With revPBE, we obtain for CuCs₂Cl₄ in Pnma an atomic volume of 39 Å3/atom. As measured, it has a volume of 32.85 Å³/atom (diffraction). With SCAN, we obtain for β-K₂SO₄ (remark: without LO-TO splitting) an ω_max(Γ) of 1172 cm-1. In experiments on it, the highest zone-centre phonon is 1146 cm⁻¹ (powder, Raman). Calculations on monoclinic WNiO₄ with RPBE yield a lattice constant a of 4.679 Å, a cell length b of 5.784 Å, a cell length c of 4.989 Å and a unit cell parameter beta of 90.20 °. Experimentally, it has a = 4.599, c = 4.907 Å (monoclinic wolframite, diffraction, on the paper's own axes). With HSE06+D3, we obtain for ilmenite TiFeO₃ (remark: D3 may have made this false) a lattice constant a of 5.047 Å and a cell length c of 13.983 Å. As measured, it has a = 5.082, c = 14.027 Å (ilmenite). With MS2, we obtain for tetragonal TlSe a lattice constant a of 8.043 Å and a cell length c of 7.006 Å. In the lab, it shows a = 8.02, c = 7 Å (TlSe type, normal conditions). Calculations on Pd in Fm-3m with PBE+D3 yield a bulk modulus of 194 GPa. Experimentally, it has a bulk modulus of 180.8 GPa (298 K, isothermal). Calculations on In₄Te₃ in Pnnm with revTPSS yield an atomic volume of 31 Å3/atom. Measurements on In4Te3 (Pnnm) find a volume of 31.62 Å³/atom (diffraction). Calculations on HoVO4 in I41/amd with rVV10 yield an enthalpy of formation of -3.2 eV/atom. Calculations on delta-TiH₂ in Fm-3m with PBEsol yield an atomic volume of 7 Å3/atom. Experiment gives it a volume of 7.25 Å³/atom (diffraction). With AM05, we obtain for cubic perovskite CoRbF₃ (remark: without LO-TO splitting) an ω_max(Γ) of 356 cm-1. In the lab, CoRbF3 (Pm-3m) shows a highest zone-centre phonon of 372.6 cm⁻¹ (infrared reflectivity fit). Calculations on Au₂Nb in P6/mmm with BEEF-vdW yield a lattice constant a of 4.725 Å and a cell length c of 2.779 Å. When it is measured, a = 4.61, c = 2.72 Å (diffraction). With rVV10, we obtain for Pt₂B in P6₃/mmc a magnetic moment of 0.0 μB per atom.